Simulation summary

[PET-OMat-S (machine-learned potential)] Ni3CoPt4 in C2/m: ΔH_f = -0.10 eV per atom
[DFT (PBEsol)] Ga2SiO5 in No. 62: hole eff. mass (directional harmonic avg.) = 2.990 m₀
[r2SCAN meta-GGA] Zr2CrN in No. 194 (remark: not the ground state): net spin moment = 0.62 μ_B/atom
[DFT (PBEsol)] Rb3KZn2Pb2 in No. 6, on the lattice of Rb3KCd2Pb2: G_VRH = 4.99 GPa, Hill-averaged Young's modulus = 12.72 GPa, Poisson's ratio from the Hill-averaged bulk and shear moduli = 0.276, polycrystalline P-wave velocity = 1.933 km/s, S-wave velocity of the polycrystalline material = 1.075 km/s, elastic-constant Debye temperature T_D = 103.8 K
[r2SCAN meta-GGA] NiPtSi4 in No. 18, on the lattice of NiPtGe4: compression modulus = 83 GPa
[r2SCAN meta-GGA] CaNi3Si2 in No. 191: compression modulus = 139 GPa
[DFT (PBEsol)] MgSc2ZrO6 in No. 146 (remark: doubtful: two programs disagree under PBEsol): effective mass of electrons = 2.06 m₀
[DFT (PBEsol)] Ta3NbRu3Co in No. 38: DOS within ~0.2 eV of E_F = 0.925 states/eV per atom
[DFT (PBEsol)] D03 Fe3Ge, +1% uniaxial strain along [111]: orbital part of the moment on the most strongly magnetic element = 0.031 μ_B, elastic strain energy = 1.203 meV atom⁻¹, longitudinal stress in uniaxial tension (+) or compression (−) = 3.378 GPa
[HSE06 hybrid DFT] K2PdS2 in No. 36: calculated E_g^dir = 2.733 eV
[r2SCAN+SOC] PbNb6S16 in Amm2: calculated bandgap = 0.00 eV
[HSE06 hybrid DFT] HfSeI2 in No. 160: calculated bandgap = 2.43 eV
[r2SCAN meta-GGA] eta-AuSn4 in No. 68, +1.8% shear strain between [001] and [100]: calculated bandgap = 0.00 eV
[DFT (PBEsol)] CrWN2 in No. 25, +1.6% biaxial strain in the (001) plane, other dimensions held: DOS within ~0.2 eV of E_F = 0.647 states/eV per atom, mean carrier speed at the Fermi energy = 3.315 10⁵ m/s, elastic strain energy = 13.20 meV atom⁻¹, average of the two in-plane principal stresses (tension taken as positive) = 14.76 GPa
[HSE12] ZrBi in P213: softest optical mode frequency at q = 0 (negative if unstable) = 77.79 1/cm
[DFT (PBEsol)] Y6Sc2CN in No. 123: ΔH_f = -0.35 eV per atom
[WC] Au2CuGa in No. 123: softest optical mode frequency at q = 0 (negative if unstable) = 53.58 1/cm
[PET-MAD-S 1.6 (machine-learned potential)] In3Ga3AsN5 in Pm: ΔH_f = -0.20 eV per atom
[DFT (PBEsol)] Ni2In in No. 62, +1% uniaxial strain along [001]: volume = 13.4 Å^3/atom [lab value: unstrained Ni2In (P63/mmc): volume 12.97 Å³/atom (diffraction)]
[DFT (PBEsol)] AgIn2PSe2 in No. 119: calculated bandgap = 0.00 eV
[MACE-MPA-0 (machine-learned potential)] CaBi2O6 in No. 162: compression modulus = 80 GPa
[vdW-DF3-opt1] KRhS2 in No. 160: calculated bandgap = 0.96 eV
[MS-B86bl] FeIr2Co in No. 59, +2% biaxial strain in the (001) plane, other dimensions held: DOS within ~0.2 eV of E_F = 0.927 states/eV per atom, spin polarization ratio near the Fermi energy = 49.32 %, largest atomic spin magnetic moment = 2.571 μ_B
[DFT (PBEsol)] Cd2Mg2SSe3 in No. 156 (remark: doubtful): static k value = 8.6